DFT results

| Compound | Space group | Method | Result | experiment |
|---|---|---|---|---|
| Zr2RhPd5 | Pbam, no. 55 | r2SCAN | states at the Fermi level per eV per atom of its element (Zr 4d) 0.21; states at the Fermi level per eV per atom of its element (Rh 4d) 0.69; states at the Fermi level per eV per atom of its element (Pd 4d) 0.23 | - |
| In8As7P | F-43m | GW (G0W0@HSE06) | quasiparticle weight at valence top 0.76; quasiparticle weight at conduction bottom 0.78; calculated band gap with spin-orbit coupling 0.54 eV | - |
| Ag6Au5 | C2/m, no. 12 | r2SCAN | energy of formation 0.0 eV per atom | - |
| Ca3PdSn3 | C2/m, no. 12 | r2SCAN | bulk modulus 52 GPa | - |
| LaMgPd2Al | I-4m2, no. 119 | r2SCAN | bulk modulus 88 GPa | - |
| Sc4PtAl3 | P4/mmm | r2SCAN | nearest neighbours (Sc–Pt) 2.84 Å; nearest neighbours (Sc–Al) 2.92 Å | - |
| W2Co5Ir | Amm2 | r2SCAN | elastic constant (C44) 146 GPa; elastic constant (C55) 117 GPa; elastic constant (C66) 116 GPa | - |
| tungsten oxytetrabromide | I4/m, no. 87 | r²SCAN+rVV10 | electron mass (in the ab plane) 0.86 m_e; electron mass (along c) 5.0 m_e | - |
| Sc3Pt4Ga4 | Immm | r2SCAN | mean Bader charge (Sc) 1.68 e; mean Bader charge (Pt) -1.66 e; mean Bader charge (Ga) 0.40 e | - |
| CeNi | Cmcm | r2SCAN | elastic constant (C44) 23.4 GPa; elastic constant (C55) 12.7 GPa; elastic constant (C66) 10.6 GPa | - |
| Cu10Zn4FeGe5S20 | C2 | r2SCAN | volume 18 Å³ per atom | - |
| Cu6In | R-3 | r2SCAN | reflectance (450 nm) 52 %; reflectance (550 nm) 66 %; reflectance (633 nm) 79 %; reflectance (650 nm) 82 % | - |
| CaPd4Bi12 | Im-3, no. 204 | r²SCAN+rVV10 | calculated band gap 0.0 eV | - |
| C10H14N2O2S | P-1 | r²SCAN+rVV10 | electron mass (at 14° from [1−11]) 1.9 m_e; electron mass (at 11° from [1−1−1]) 3.2 m_e; electron mass (at 4° from [110]) 12 m_e | - |
| Li2NiO2 | P-3m1, no. 164 | r²SCAN+U | largest spin moment within a sphere 1.69 μB | - |
| Sb2AsP | Cm, no. 8 | r²SCAN+rVV10 | electrons per atom (filled shells, As 4p) 3.5; band centre from the valence band top (filled shells, As 4p) -3.28 eV; electrons per atom (filled shells, P 3p) 3.6; band centre from the valence band top (filled shells, P 3p) -3.35 eV | - |
| La8Mg2Ag | C2/m, no. 12 | r2SCAN | absorption of a small sphere in water (400 to 700 nm) 18 μm²/μm³; absorption of a small sphere in water (700 to 1350 nm) 4.0 μm²/μm³ | - |
| LiTlTiF6 | P312 | r2SCAN | shear modulus 12.6 GPa; Young's modulus 33.3 GPa; Poisson ratio 0.32; density 4.37 g/cm³; hydrostatic bulk modulus 31.2 GPa; universal anisotropy index 1.0 | - |
| Y2Au4Al | R-3m, no. 166 | r2SCAN | absorption of a small sphere in water (400 to 700 nm) 22 μm²/μm³; absorption of a small sphere in water (700 to 1350 nm) 5.9 μm²/μm³ | - |
| TiPd5Sn | P4/mmm, no. 123 | r2SCAN | electrons per atom (filled shells, Ti 3d) 2.6; band centre from the Fermi level (filled shells, Ti 3d) -3.03 eV; electrons per atom (filled shells, Pd 4d) 9.3; band centre from the Fermi level (filled shells, Pd 4d) -3.61 eV; electrons per atom (filled shells, Sn 5s) 1.4; band centre from the Fermi level (filled shells, Sn 5s) -8.24 eV | - |
| RbNiCr2O8 | P-3, no. 147 | r²SCAN+U | electrons per atom (filled shells, Rb 4p) 6.0; band centre from the valence band top (filled shells, Rb 4p) -8.14 eV; electrons per atom (filled shells, Ni 3d) 8.0; band centre from the valence band top (filled shells, Ni 3d) -3.41 eV; electrons per atom (filled shells, Cr 3d) 3.9; band centre from the valence band top (filled shells, Cr 3d) -3.77 eV | - |
| Li2CdNpF8 | I-4, no. 82 | r2SCAN | magnetisation 0.24 T | - |
| Ta6CoAs2 | P-62m | r2SCAN | absorption of a small sphere in water (400 to 700 nm) 12 μm²/μm³; absorption of a small sphere in water (700 to 1350 nm) 4.4 μm²/μm³ | - |
| FeRu | P4/mmm | r2SCAN | mean interband ε2 from 800 to 2500 nm 58 | - |
| Bi6CrO12 | R-3, no. 148 | r2SCAN | energy of formation -1.3 eV per atom | - |
| CaMg4Ag | Pmma, no. 51 | r2SCAN | permittivity at 633 nm (ε1) -20; permittivity at 633 nm (ε2) 17 | - |
| Rb2BaMgBr6 | P21/c, no. 14 | r²SCAN+rVV10 | nearest neighbours (Mg–Br) 2.67 Å; nearest neighbours (Ba–Br) 3.15 Å; nearest neighbours (Rb–Br) 3.40 Å | - |
| Cs2Ag2PbF6 | C2/m, no. 12 | r2SCAN | mean electron mass 1.10 electron masses | - |
| Li2CuPuCl8 | P-1, no. 2 | r²SCAN+U+rVV10 | sizes of spin moments (with spin-orbit coupling, Cu) 0.59 μB; sizes of spin moments (with spin-orbit coupling, Pu) 3.66 μB | - |
| CoPt3 | P63/mmc | r2SCAN | volume 15 Å³ per atom | CoPt3 (Pm-3m): volume = 14.06 Å³/atom (diffraction) |
| NbCuSn | Pnma, no. 62 | r2SCAN | interband ε2 (3 eV) 15; interband ε2 (5 eV) 13 | - |
| NaSn2SbCl8 | P2/m | r²SCAN+rVV10 | electrons per atom (filled shells, Sn 5s) 1.9; band centre from the valence band top (filled shells, Sn 5s) -5.11 eV; electrons per atom (filled shells, Sn 5p) 1.3; electrons per atom (filled shells, Sb 5s) 2.0; band centre from the valence band top (filled shells, Sb 5s) -7.98 eV; electrons per atom (filled shells, Sb 5p) 1.9 | - |